crystal  symmetry  system  theory  remark  result  measured
Hf2LaKO6  P4/mmm, #123  -  HSEsol  -  theoretical band-gap energy 4.89 eV  -
silver plumbite  C2/c, #15  -  DFT-PBE  doubtful  hole eff. mass (directional harmonic avg.) 1.043 m0  -
ordered GaTe0.5Se0.5  P-6m2, #187  -  PBE+D3(BJ)  -  incompressibility 29 GPa  -
cubic HfO2  Fm-3m  -  DFT-PBE  -  enthalpy of formation -3.48 eV atom⁻¹  HfO2 (phase not stated): formation enthalpy = -1145.5 kJ/mol
AlAgKF5  Pmmm, #47  -  r2SCANh  -  theoretical direct band gap 4.892 eV  -
scheelite rubidium perrhenate  -  -  HSE06@PBE  -  theoretical direct band gap 6.001 eV  -
RuHfPb2O6  I4/m, #87  biaxial ε_∥ = +1.2%, (110) plane  DFT-PBEsol  -  c-axis lattice parameter 8.169 angstrom; D_calc 10.04 g/cm³; nearest-neighbor distance averaged over all atoms 2.121 angstrom; minimum first-shell coordination distance d_min of Hf 2.044 angstrom; maximum first-shell Hf–neighbour separation r_max 2.084 angstrom; lattice strain perpendicular to the (110) planes -0.744 %  -
Zn2SbTaAs4  Pmm2  -  MACE-MPA-0 (machine-learned potential)  without LO-TO splitting  highest Γ-point phonon frequency 221 cm⁻¹  -
NiAs-type chromium monotelluride  P63/mmc, #194  -  DFT-r2SCAN  -  near-Fermi-level density of states (DOS, window half-width ≈ 0.2 eV) 0.352 states/eV per atom; degree of spin polarisation around E_F 98.36 %; maximum atom-resolved spin moment 3.847 μB  ordered moment = 2.45 μB (NiAs type, for Cr)
In6Se5S  -  sheet, biaxial in-plane strain ε = +1%  DFT-r2SCAN  -  electron effective mass m* 0.20 m0  -
Mn3MgLi2O8  R-3m, #166  -2.4% biaxial strain in (0001), no Poisson relaxation  DFT-PBEsol  -  net magnetic moment μ 0.64 μB/atom  Mn3MgLi2O8 (P4332): net moment = 0.643 μB/atom (roughly, at 1.8 K, by magnetisation measurements, on a polycrystal)
MnMg2B6  C2/m, #12  -  DFT-r2SCAN  -  net magnetic moment μ 0.37 μB/atom  -
Lu2O3  R3m  -  DFT-PBEsol  -  cell volume per atom 14.0 Å^3/atom  Lu2O3 (I213): volume = 14.02 Å³/atom (diffraction)
Si6C5Ge  P3m1  -  DFT (LDA)  doubtful  near-Fermi-level density of states (DOS, window half-width ≈ 0.4 eV) 0.142 states/eV per atom  -
Ni3Co4Cu  P-4m2, #115  -  PET-OMat-S (machine-learned potential)  -  G_VRH 86.61 GPa; VRH Young's modulus 223.9 GPa; elastic stiffness constant C11 245.3 GPa; elastic stiffness constant C12 138.1 GPa; elastic stiffness constant C13 151.3 GPa; elastic stiffness constant C33 246.2 GPa  -
lanthanum monotelluride  Fm-3m, #225  keeping the YTe lattice  PET-MAD-S 1.6 (machine-learned potential)  -  G_VRH 34.99 GPa; VRH Young's modulus 94.09 GPa; elastic stiffness constant C11 265.7 GPa; elastic stiffness constant C12 18.57 GPa; elastic stiffness constant C44 9.40 GPa  -
GeSiO4  P-3m1  -  DFT-PBE  -  hole eff. mass (directional harmonic avg.) 1.957 m0  -
PtHfSe3Te  -  sheet  DFT-r2SCAN  doubtful  VBM depth below vacuum 4.62 eV  -
2H-silver  -  biaxial ε_∥ = -1.5%, (0001) plane  DFT-PBE  -  near-Fermi-level density of states (DOS, window half-width ≈ 0.2 eV) 0.287 states/eV per atom; average Fermi velocity 13.43 10⁵ m/s; ⟨σ_∥⟩ (tension positive) -2.671 GPa  -
vanadium nitride  Fm-3m, #225  keeping the NbN lattice  DFT-PBE  -  near-Fermi-level density of states (DOS, window half-width ≈ 0.2 eV) 1.306 states/eV per atom; average Fermi velocity 2.677 10⁵ m/s; degree of spin polarisation around E_F 56.75 %; maximum atom-resolved spin moment 1.089 μB  -
TiNbCu4  F-43m  -  MACE-MPA-0 (machine-learned potential)  -  lowest zone-centre optic mode frequency (negative when imaginary) 83.60 cm⁻¹  -
chalcopyrite magnesium silicon nitride  -  biaxial ε_∥ = -2.4%, (001) plane  DFT-r2SCAN  -  theoretical direct band gap 4.388 eV  MgSiN2 (Pna21): smallest direct gap = 6.35 eV (film, optical transmittance)
LaAg3Si2  P6/mmm  -  PET-OMAD-S (machine-learned potential)  -  cell volume per atom 18.9 Å^3/atom  -
ordered NiGe0.25Si0.75  R3, #146  -  DFT-PBE  -  cell volume per atom 12.0 Å^3/atom  -